Simulation summary

hafnium zirconium silicide (HfZrSi2) (space group #26), (010) slab, t_film = 5.3 Å / GGA-PBE / γ_surf 2.3 J/m2
Al2 As5 Ga1 Sb2 (space group #8) / PET-MAD-S 1.6 (machine-learned potential) / volume per atom 26 A^3/atom
Ge3N4 (space group I-43d), C substituting for N, 12.5% C / RPBE (remark: doubtful: the moment doesn't fit the electron count, so bands are partly filled on this k-mesh) / net spin magnetisation per cell 0.669 μB / highest spin magnetic moment among all atomic sites 0.167 μB
S3 Se1 W2 (space group #8) / optB88-vdW / calculated direct gap E_g,dir 1.599 eV
vanadium rhenium silicide (VReSi4) (space group #12), (100) slab, t_film = 19.1 Å / GGA-PBE / work function 4.4 eV
As1 Bi3 Ca2 Mg4 (space group #156) / DFT-LDA (remark: doubtful: it includes the strain energy of another functional's geometry) / formation energy from the elements -0.7 eV/atom
Ag (space group #166), (0001) slab, t_film = 7.1 Å / vdW-DF-cx (remark: doubtful: it includes the strain energy of another functional's geometry) / γ_surf 1.1 J/m2 [experiment: Ag (Fm-3m): mean surface energy 1.14 J/m²]
rutile MgF2 (space group P42/mnm), (101) surface, 7.7 Å film / HSE06@PBE / calculated direct gap E_g,dir 8.301 eV [experiment: bulk MgF2 (P42/mnm): optical gap 11.8 eV (single crystal)]
cobalt nickel silicide (CoNiSi4) (space group #59), (100) slab, t_film = 5.6 Å / r²SCAN / work function 5.0 eV
lithium silver bismuth antimonide (Li4Ag2BiSb) (space group #115) / GGA-PBE (remark: doubtful: it includes the strain energy of another functional's geometry) / Li2AgBi–Li2AgSb mixing energy (F-43m endmembers as reference) 1.719 meV per atom
Ti2SiGe (space group Pmma) / r²SCAN / mean density of states in a window of roughly ±0.4 eV centred on E_F 0.480 states/eV per atom
LuBiV2O8 (space group I-4) / GGA-PBE (remark: doubtful: it includes the strain energy of another functional's geometry) / formation energy from the elements -2.4 eV/atom
beta-Sn3N4, (0001) slab, t_film = 3.4 Å / BLYP / ionization potential (IP) 5.9 eV [experiment: Sn3N4 (Fd-3m): ionisation energy 5.9 eV (film)]
TaW2 (space group Fmmm), (001) surface, 6.8 Å film / GGA-PBEsol / average nearest-neighbour interatomic distance 2.741 angstrom / slab thickness between the outermost nuclei 4.464 angstrom / minimum nearest-neighbour distance 2.741 angstrom
Hf3ZrSe8 (space group C2/m) / r²SCAN+rVV10 (remark: doubtful: it includes the strain energy of another functional's geometry) / formation energy from the elements -1.6 eV/atom
Al1 B1 N1 P1 (space group #156), neutral boron on the phosphorus site (B_{P}), -1% biaxial strain in the (0001) plane of the ordered structure, 36-atom supercell / GGA-PBE / calculated largest gap near E_F 0.761 eV / calculated energy of the lowest unoccupied state relative to the highest occupied state 0.000 eV
KLaTi2O6 (space group Amm2) / BLYP / calculated largest gap near E_F 1.951 eV / calculated energy of the lowest unoccupied state relative to the highest occupied state 1.951 eV
cadmium chloride (CdCl2) (space group #166) / r²SCAN+D3(BJ) / CBM effective mass 0.38 mₑ
strontium boride (SrB6) (space group #221), (311) slab, t_film = 5.0 Å / r²SCAN / γ_surf 2.3 J/m2
Sb3GaSe4Te2, sheet / GGA-PBEsol (remark: doubtful) / ionization potential (IP) 4.8 eV
Mg4GeSiO8 (space group P3m1), neutral Mg vacancy (site 2 of 2), 28-atom cell / r²SCAN / net spin magnetisation per cell 2 μB / highest spin magnetic moment among all atomic sites 0.319 μB
GaAlP2 (space group P-4m2), neutral Ga-on-P antisite, 32-atom cell / GGA-PBE / mean outward NN displacement Δr around the defect 0.088 angstrom / largest atomic shift in the host crystal 0.133 angstrom
Al3 N2 P1 (space group #156), scandium substitutional on aluminum (Sc_{Al}) (site 3 of 6), 1 of 18 replaced / LAK / mean density of states in a window of roughly ±0.4 eV centred on E_F 0.025 states/eV per atom
4H-SnS2 (space group #186), 2D slab, 1-layer / PBE+D3 / electron affinity (EA) 5.2 eV [experiment: SnS2 (P-3m1): electron affinity 4.16 eV (single crystal, 300 K, slight surface contamination, possible band bending, XPS and IPES)]